{"compound": "hexagonal dilithium peroxide", "method": "r2SCAN", "volume [Å³ per atom]": 8.0, "experiment": "volume = 8.37 Å³/atom (diffraction)"}
{"compound": "KWO3(OH)·H2O", "space_group": "P21", "method": "r2SCAN+rVV10", "volume [Å³ per atom]": 10.8}
{"compound": "Pd2B", "space_group": "P-3m1", "method": "r2SCAN", "volume [Å³ per atom]": 12.8, "experiment": "Pd2B (Pnnm): volume = 12.47 Å³/atom (diffraction)"}
{"compound": "LiBaCu2Sb2", "space_group": "P-3m1", "method": "r2SCAN", "volume [Å³ per atom]": 22.9}
{"compound": "Sr2In", "space_group": "Pnma", "method": "r2SCAN", "volume [Å³ per atom]": 39.4}
{"compound": "CsAuO2", "space_group": "Cmcm", "method": "r2SCAN", "volume [Å³ per atom]": 24.7}
{"compound": "SrSi(PO4)2", "space_group": "C2/m", "method": "r2SCAN", "volume [Å³ per atom]": 11.7}
{"compound": "Sr2Pd2Zn", "space_group": "Immm", "method": "r2SCAN", "volume [Å³ per atom]": 24.0}